We ran PET-OMat-S (machine-learned potential) on MnFe$_{2}$Pt$_{2}$Co$_{7}$ (Pmm2) and found that its formation energy is -0.06 eV/atom. We ran LAK on Sr$_{2}$ScNbO$_{6}$ (I4/m) (ε = +3% along [100], all other strain components zero) and found that its E(ε) − E(0) is 9.011 meV per atom and its uniaxial stress σ (positive in tension) is 7.406 GPa. We ran DFT (PBE) on ordered Si$_{0.5}$Sn$_{0.5}$ (Fm-3m) and found that its total DOS at the Fermi energy is 0.547 states/eV per atom, its average Fermi velocity is 12.71 10⁵ m/s and its ΔE relative to Cm is 6.57 meV per atom. We ran DFT (PBEsol) on MnGeTe$_{2}$ (Pmmm) and found that its highest spin magnetic moment among all atomic sites is 4.055 μB. We ran DFT (PBE) on ScFeGe (P-62m) and found that its DOS near E$_{F}$ (about ±0.2 eV) is 1.020 states/eV per atom, its spin polarization near E$_{F}$ is -48.36 % and its highest spin magnetic moment among all atomic sites is 2.005 μB. When ScFeGe (P-62m) is measured, the ordered moment is 0.53 μB (hexagonal Fe2P-type, single crystal, for Fe, 4 K, single-crystal neutron diffraction). We ran GLLB-SC on Sn$_{2}$PtS$_{5}$Se (P3m1) and found that its electron effective mass m* is 0.40 m_0. When antifluorite potassium hexabromorhenate is calculated with r2SCAN meta-GGA (remark: not the ground state), the highest spin magnetic moment among all atomic sites is 2.516 μB. We ran PBE0 on NaCu$_{3}$O$_{2}$ (R-3m) and found that its calculated bandgap energy is 3.36 eV. When ordered W$_{0.5}$Mo$_{0.5}$S$_{0.75}$Se$_{1.25}$ (P3m1) (-0.8% equibiaxial strain in (0001)) is calculated with GFN1-xTB (tight binding), the V/N is 18.1 Å3/atom. We ran HSE06@PBE on ordered Na$_{0.5}$Li$_{0.5}$TaO$_{2}$ (P-3m1) (-0.8% equibiaxial strain in (0001)) and found that its calculated minimum direct band gap is 2.727 eV. When MoSiC$_{2}$ (P-4m2) is calculated with DFT (PBEsol), the formation energy is 0.41 eV/atom. We ran PBE+D3(BJ) on ordered Mg$_{0.2}$Zn$_{0.8}$O (R3m) and found that its calculated minimum direct band gap is 0.912 eV. Experimentally, Mg0.2Zn0.8O (alloy, Fm-3m) has a smallest direct gap of 4.73 eV (film, abstract says band gap). We ran r2SCAN meta-GGA on NaLaPb2O6 (I-42m) (on the lattice of NaLaTi2O6) and found that its average nearest-neighbor distance is 2.060 angstrom and its mean distance between the lead site and the 6 closest atoms is 2.010 angstrom. When ordered Si$_{0.75}$Sn$_{0.25}$ (P-4m2) is calculated with HSE06+SOC, the calculated minimum direct band gap is 0.977 eV. We ran DFT (PBEsol) on In2GaN2As (Imm2) (remark: without LO-TO splitting) and found that its maximum zone-center phonon frequency (no LO-TO splitting) is 508 cm⁻¹. When Li$_{2}$TaSbO$_{6}$ (R-3) is calculated with DFT-LDA (remark: doubtful: it includes the strain energy of another functional's geometry), the formation energy is -2.54 eV/atom.